{"compound": "SnSi5C6", "space_group": "Cm", "system": "[001] axis strained uniaxially by +1.5%", "method": "GFN1-xTB (tight binding)", "reciprocal of the direction-averaged inverse hole effective mass [mₑ]": 1.265, "elastic strain energy [meV per atom]": 3.253, "σ (uniaxial, tension positive) [GPa]": 5.944}
{"compound": "3R-WS2", "method": "r²SCAN+D3(BJ)", "reciprocal of the direction-averaged inverse hole effective mass [mₑ]": 0.640, "expt.": "WS2 (single layer, P63/mmc): hole mass = 0.4 m_e (monolayer, film, 110 K, ARPES)"}
{"compound": "ordered In0.5Ga0.5S0.5Se0.5", "space_group": "Pm", "system": "[100] axis strained uniaxially by -0.75%", "method": "PBE+D3(BJ)", "reciprocal of the direction-averaged inverse hole effective mass [mₑ]": 0.253, "elastic strain energy [meV per atom]": 0.348, "σ (uniaxial, tension positive) [GPa]": -0.546}
{"compound": "ordered Sn0.25Ge0.25Si0.5O2", "space_group": "P3m1", "method": "revTPSS", "remark": "doubtful", "reciprocal of the direction-averaged inverse hole effective mass [mₑ]": 2.370}
{"compound": "LiInO2", "space_group": "P-6m2", "method": "WC", "reciprocal of the direction-averaged inverse hole effective mass [mₑ]": 1.516}
{"compound": "Ga6AlP3As4", "space_group": "R3m", "system": "biaxially strained by -1% in the (0001) plane", "method": "RPBE", "reciprocal of the direction-averaged inverse hole effective mass [mₑ]": 0.210}
{"compound": "rock-salt MgS", "space_group": "Fm-3m", "system": "+2% biaxial strain in the (001) plane, other dimensions held", "method": "DFT (PBE)", "reciprocal of the direction-averaged inverse hole effective mass [mₑ]": 0.528}
{"compound": "BeCdZnS3", "space_group": "P3m1", "method": "GLLB-SC", "reciprocal of the direction-averaged inverse hole effective mass [mₑ]": 0.579}
{"compound": "ordered Ga0.5Al0.5BN2", "space_group": "Cm", "system": "biaxially strained by +2.4% in the (001) plane", "method": "PBE+D3", "reciprocal of the direction-averaged inverse hole effective mass [mₑ]": 0.658}
{"compound": "ordered W0.5Mo0.5Te2", "system": "freestanding sheet", "method": "RPBE", "reciprocal of the direction-averaged inverse hole effective mass [mₑ]": 0.507}
{"compound": "Ga4AlAs5", "space_group": "Cm", "method": "PW91", "reciprocal of the direction-averaged inverse hole effective mass [mₑ]": 0.074}
{"compound": "Mg2SnZnO4", "space_group": "I4mm", "method": "DFT (PBEsol)", "remark": "doubtful", "reciprocal of the direction-averaged inverse hole effective mass [mₑ]": 1.494}
{"compound": "monoclinic ZrMo2O8", "space_group": "C2/c", "system": "biaxially strained by +3% in the (010) plane", "method": "DFT (PBE)", "remark": "doubtful", "reciprocal of the direction-averaged inverse hole effective mass [mₑ]": 2.187, "elastic strain energy [meV per atom]": 12.07}
{"compound": "NaSbF6", "space_group": "Fm-3m", "system": "uniaxial [110] strain of +1.6%, laterally clamped", "method": "RPBE", "remark": "doubtful", "reciprocal of the direction-averaged inverse hole effective mass [mₑ]": 5.460}
{"compound": "RbNaPb2Cl6", "space_group": "P4/mmm", "method": "DFT-LDA", "reciprocal of the direction-averaged inverse hole effective mass [mₑ]": 0.135}
{"compound": "ordered Ge0.25Si0.75O2", "space_group": "C2/m", "system": "(100) plane strained biaxially by +2%, remaining dimensions unchanged", "method": "WC", "reciprocal of the direction-averaged inverse hole effective mass [mₑ]": 1.283}
{"compound": "Mg2TiSiO6", "space_group": "R3", "method": "DFT (PBE)", "reciprocal of the direction-averaged inverse hole effective mass [mₑ]": 1.668}
{"compound": "ScBi2FeO6", "space_group": "R3", "system": "biaxially strained by +2% in the (0001) plane", "method": "DFT (PBEsol)", "remark": "not the ground state; doubtful", "reciprocal of the direction-averaged inverse hole effective mass [mₑ]": 3.303}
{"compound": "ordered AlP0.5As0.5", "space_group": "P-4m2", "method": "r2SCAN meta-GGA", "reciprocal of the direction-averaged inverse hole effective mass [mₑ]": 0.318}
{"compound": "InBiSb4Se6Te3", "system": "freestanding sheet, biaxial strain ε_∥ = +1.2%", "method": "DFT (PBE)", "reciprocal of the direction-averaged inverse hole effective mass [mₑ]": 0.597}
{"compound": "GaAlSe3", "space_group": "C2/m", "method": "DFT (PBEsol)", "remark": "doubtful: the gap is so narrow that the bands may be inverted", "reciprocal of the direction-averaged inverse hole effective mass [mₑ]": 0.405}
{"compound": "ordered Mg0.5Cd0.25Zn0.25O", "space_group": "Pm", "method": "DFT (PBE)", "remark": "doubtful", "reciprocal of the direction-averaged inverse hole effective mass [mₑ]": 0.727}
{"compound": "Cs2TiGe3O9", "space_group": "P63/m", "system": "biaxially strained by +1.5% in the (0001) plane", "method": "DFT (PBE)", "remark": "doubtful", "reciprocal of the direction-averaged inverse hole effective mass [mₑ]": 3.434}
{"compound": "LaYScAlO6", "space_group": "R3", "system": "biaxially strained by +2.4% in the (10-10) plane", "method": "SCAN", "remark": "doubtful", "reciprocal of the direction-averaged inverse hole effective mass [mₑ]": 1.773}
{"compound": "ordered W0.75Mo0.25Se2", "space_group": "P-6m2", "system": "[11-20] axis strained uniaxially by +2%", "method": "GFN1-xTB (tight binding)", "reciprocal of the direction-averaged inverse hole effective mass [mₑ]": 0.748, "elastic strain energy [meV per atom]": 3.642, "σ (uniaxial, tension positive) [GPa]": 2.986}
{"compound": "GeSi11", "space_group": "Pmm2", "method": "DFT (PBEsol)", "reciprocal of the direction-averaged inverse hole effective mass [mₑ]": 0.210}
{"compound": "ordered In0.5Al1.5O3", "space_group": "Cm", "system": "biaxially strained by -0.5% in the (001) plane", "method": "PW91", "remark": "doubtful", "reciprocal of the direction-averaged inverse hole effective mass [mₑ]": 3.158}
{"compound": "ordered In0.25Sc0.25Al0.5N", "space_group": "P3m1", "method": "DFT (PBE)", "reciprocal of the direction-averaged inverse hole effective mass [mₑ]": 0.812}
{"compound": "ordered Ba0.5Sr0.5TiO3", "space_group": "R3m", "system": "biaxially strained by +1% in the (0001) plane", "method": "PBE+U", "reciprocal of the direction-averaged inverse hole effective mass [mₑ]": 1.242}
{"compound": "ordered In0.625Ga0.375Se0.75S0.25", "space_group": "P3m1", "method": "DFT-LDA", "reciprocal of the direction-averaged inverse hole effective mass [mₑ]": 0.120}
{"compound": "Mg4CBr4", "space_group": "I4/mmm", "system": "external pressure of 1.5 GPa", "method": "PBE+D3", "remark": "doubtful", "reciprocal of the direction-averaged inverse hole effective mass [mₑ]": 0.425}
{"compound": "Ga3ScO6", "space_group": "Cm", "method": "DFT (PBE)", "remark": "doubtful", "reciprocal of the direction-averaged inverse hole effective mass [mₑ]": 1.067}